{"compound": "Ga3Te2Se", "space_group": "Cm", "system": "sheet, 2 layers", "method": "r2SCAN+D3(BJ)", "calculated minimum direct energy gap [eV]": 1.655, "observed": "Ga3Te2Se (alloy, C2/m): band gap 1.78 eV (nanostructure, room-temperature photoluminescence)"}
{"compound": "CsKAgInBr6", "space_group": "F-43m", "method": "LDA", "remark": "doubtful: the cell and its end members may not have kept one structure", "mixing energy relative to Cs2AgInBr6 and K2AgInBr6 in the Fm-3m structure [meV/atom]": 0.537}
{"compound": "CuSi2P3", "space_group": "P3m1", "system": "(11-20) surface, 7.5 Å film", "method": "RPBE+D3", "D(E) averaged from about 0.2 eV below to about 0.2 eV above EF [states/eV per atom]": 0.496}
{"compound": "Ca12SiGe3O4", "space_group": "Pmm2", "method": "rSCAN", "remark": "doubtful: it includes the strain energy of another functional's geometry", "mixing energy relative to Ca3SiO and Ca3GeO in the Imma structure [meV/atom]": -0.055}
{"compound": "wolframite InTaO4", "space_group": "P2/c", "system": "(001) surface, 7.8 Å film", "method": "r2SCAN+rVV10", "VBM depth below vacuum [eV]": 6.91}
{"compound": "GaAl4P5 (100)", "space_group": "I-4", "system": "17.3 Å slab", "method": "PBEsol", "EA [eV]": 4.72}
{"compound": "Ga2AlPSb2", "space_group": "P3m1", "method": "PBEsol", "remark": "without LO-TO splitting", "highest Γ-point phonon frequency [cm⁻¹]": 343}
{"compound": "Mg4TeSe3 (11-20)", "space_group": "R3m", "system": "8.7 Å slab", "method": "PBEsol", "calculated minimum direct energy gap [eV]": 2.403}
{"compound": "LaNiSnH2", "space_group": "P63/mmc", "system": "(11-20) surface, 6.7 Å film", "method": "r²SCAN", "D(E) averaged from about 0.2 eV below to about 0.2 eV above EF [states/eV per atom]": 0.534}
{"compound": "Ga2NAs", "space_group": "P3m1", "system": "(11-20) surface, 7.1 Å film", "method": "PBEsol+D3(BJ)", "VBM depth below vacuum [eV]": 4.94}
{"compound": "cubic silicon diphosphide", "system": "point defect V_Si^0, cell size N_atoms = 24", "method": "PBEsol+D3(BJ)", "D(E) averaged from about 0.4 eV below to about 0.4 eV above EF [states/eV per atom]": 0.314}
{"compound": "CaF2", "space_group": "Fm-3m", "system": "S substituting for F, 1 in 16", "method": "PBE", "cell length a [Å]": 5.632, "average bond length at the dopant site (4 nearest neighbors) [Å]": 2.609, "atomic volume change ΔΩ/Ω0 [%]": 6.809}
{"compound": "I-copper tungsten sulfide", "space_group": "I-42m", "system": "freestanding sheet, N = 2 layers", "method": "SCAN", "calculated minimum direct energy gap [eV]": 2.076}
{"compound": "SnSiO4 (010)", "space_group": "P21/c", "system": "6.8 Å slab", "method": "rigid-ion Morse (force field)", "specific surface energy [J m-2]": 1.63}
{"compound": "MoW3", "space_group": "Fm-3m", "method": "PBEsol", "density ρ [g/cm3]": 17.20, "mean distance to the closest neighbouring atom [Å]": 2.728, "cell length a [Å]": 6.300, "average bond length from Mo to its 8 closest atoms [Å]": 2.728, "average bond length from W to its 8 closest atoms [Å]": 2.728}
{"compound": "ZrTiGe2Si2", "space_group": "C2", "method": "r²SCAN", "D(E) averaged from about 0.2 eV below to about 0.2 eV above EF [states/eV per atom]": 0.334}
{"compound": "trigonal Te", "space_group": "P3221", "system": "(0001) surface, 4.0 Å film", "method": "PET-OMat-S (machine-learned potential)", "specific surface energy [J m-2]": 0.31}
{"compound": "VTaNbC3 (010)", "space_group": "Imm2", "system": "6.6 Å slab", "method": "PET-OMat-S (machine-learned potential)", "specific surface energy [J m-2]": 1.15}
{"compound": "Ga5P2As3", "space_group": "Imm2", "system": "(100) surface, 5.9 Å film", "method": "PBEsol+D3(BJ)", "VBM depth below vacuum [eV]": 5.22}
{"compound": "HfSSe", "space_group": "P21/m", "system": "freestanding sheet, 1L nanosheet", "method": "r2SCAN+rVV10", "EA [eV]": 5.04}
{"compound": "BaSrHfZrO6", "space_group": "I-4", "method": "PBE", "highest zone-center phonon frequency of the computed cell [cm⁻¹]": 777.8}
{"compound": "TiSnSi2O8", "space_group": "P3m1", "method": "r²SCAN", "remark": "doubtful: it includes the strain energy of another functional's geometry", "E_form [eV per atom]": -2.65}
{"compound": "W2CrMoO12", "space_group": "Cm", "method": "rVV10", "mean atomic volume [A^3/atom]": 12.7}
{"compound": "MoPt2 (001)", "space_group": "Immm", "system": "8.3 Å slab", "method": "r2SCAN+rVV10", "remark": "doubtful: it includes the strain energy of another functional's geometry", "specific surface energy [J m-2]": 2.82}
{"compound": "CsRbPdCl6", "space_group": "F-43m", "system": "neutral Cu interstitial, 36-atom cell", "method": "r²SCAN", "remark": "doubtful: the moment doesn't fit the electron count, so bands are partly filled on this k-mesh", "calculated energy gap between occupied and unoccupied states [eV]": 0.000}
{"compound": "Sn2SiGe3", "space_group": "Cm", "system": "(010) surface, 6.3 Å film, hydrogen-capped", "method": "PBEsol+D3(BJ)", "remark": "doubtful: it includes the strain energy of another functional's geometry", "E_surf with the bulk solid and H2 molecules as reference states [J m-2]": 0.547}
{"compound": "CdZn2S3 (100)", "space_group": "I-4m2", "system": "7.9 Å slab", "method": "PBE", "mean distance to the closest neighbouring atom [Å]": 2.344, "separation of the film's two opposite outermost atomic planes [Å]": 6.353, "shortest interatomic distance [Å]": 2.296}
{"compound": "Ti3GeO8", "space_group": "Imm2", "method": "r2SCAN+rVV10", "remark": "doubtful: it includes the strain energy of another functional's geometry", "mixing energy relative to TiO2 and GeO2 in the I4/mmm structure [meV/atom]": -5.721}
{"compound": "TaNb4N5", "space_group": "Amm2", "method": "PBEsol", "cell length a [Å]": 2.859, "b-axis lattice constant [Å]": 2.933, "unit-cell edge length c [Å]": 25.39}
{"compound": "K2GeAs2", "space_group": "C2/c", "system": "point defect Sn_As, 1 of 12 replaced", "method": "PBE", "calculated largest gap near EF [eV]": 0.337, "calculated energy gap between occupied and unoccupied states [eV]": 0.337}
{"compound": "YSc (11-20)", "space_group": "P-6m2", "system": "6.9 Å slab", "method": "PBE", "remark": "doubtful: it includes the strain energy of another functional's geometry", "specific surface energy [J m-2]": 1.16}
{"compound": "SiO2 (silica)", "space_group": "C2221", "system": "(110) surface, 13.1 Å slab", "method": "HSE06@PBE", "calculated band-gap energy [eV]": 3.99, "observed": "bulk SiO2 (quartz, P3121): band gap 9.0 eV (approximate)"}